Simulation summary

compound & symmetry & system & experiment & theory & remark & result \\
\hline
trigonal In1 N2 Sc1 & P3m1, No. 156 & external pressure of 5 GPa & - & PET-OMat-S (machine-learned potential) & - & shear modulus (VRH average) 45.48 GPa; Young's modulus E in the Hill approximation 123.7 GPa; single-crystal elastic constant C11 228.7 GPa; single-crystal elastic constant C12 130.1 GPa; single-crystal elastic constant C13 117.8 GPa; single-crystal elastic constant C33 163.5 GPa \\
Mn2IrPd & P4/mmm & - & - & DFT (r2SCAN) & - & formation energy from the elements -0.42 eV/atom \\
monoclinic O6 Si2 Sn1 & C2, No. 5 & - & - & DFT (r2SCAN) & - & theoretical direct band gap 4.206 eV \\
orthorhombic O4 Sb1 Ta1 & Pmn2$_{1}$, No. 31 & - & O4 Sb1 Ta1 (Pna21): band gap = 3.7 eV (powder, diffuse reflectance) & PBE0@PBE & - & theoretical bandgap 3.96 eV \\
tetragonal FeTe & P4/nmm & - & - & r2SCAN+rVV10 & - & theoretical bandgap 0.00 eV \\
AlNbTe4 & I222 & +6.75% shear strain between [010] and [001] & - & DFT (LDA) & - & theoretical direct band gap 0.545 eV \\
tetragonal O4 V1 W1 & P$\bar{4}$2$_{1}$m, No. 113 & - & - & DFT-PBE & - & magnetic moment 0.12 μB/atom \\
monoclinic Co1 Fe2 Ni1 & P2/m, No. 10 & - & - & DFT-PBE & - & crystal density 8.406 g cm⁻³; mean distance to the closest neighbouring atom 2.496 Å; a-axis length 4.384 Å; lattice parameter b 2.496 Å; lattice parameter c 4.417 Å; interaxial angle β in the conventional cell 110.4 deg \\
monoclinic Al1 Ga3 O6 & Cm, No. 8 & +3% (001) biaxial strain & - & DFT-PBEsol & - & total energy per atom referenced to zero strain 17.94 meV per atom; half-trace of the in-plane stress tensor (compression negative) 9.888 GPa \\
rock-salt HfN & Fm-3m & - & - & AM05 & without LO-TO splitting & highest-frequency Γ mode without LO–TO splitting 510 cm^-1 \\
rhombohedral Cd1 Ge1 Mg1 O6 Sn1 & R3, No. 146 & uniaxial [1$\bar{1}$00] strain of +1% & - & DFT (r2SCAN) & - & effective mass of electrons 0.26 m₀ \\
tetragonal Ga1 Ni1 Ru1 Ti1 & P4mm, No. 99 & - & - & DFT-PBE & - & theoretical bandgap 0.00 eV \\
MgCd2SnO4 & Amm2 & -2% uniaxial strain along [010] & - & r2SCAN+D3(BJ) & - & effective mass of electrons 0.35 m₀ \\
hexagonal close-packed palladium & - & - & - & PET-OMAD-S (machine-learned potential) & without LO-TO splitting & highest-frequency Γ mode without LO–TO splitting 225 cm^-1 \\
monoclinic Al1 Ga1 In1 P3 & Cm, No. 8 & - & - & PET-MAD-S 1.6 (machine-learned potential) & - & mean atomic volume 22.0 Å^3/atom \\
hexagonal FeGe & P6/mmm & no spin & - & DFT (r2SCAN) & doubtful: it includes the strain energy of another functional's geometry & total energy with respect to the ferromagnetically initialised solution 527.9 meV per Fe atom \\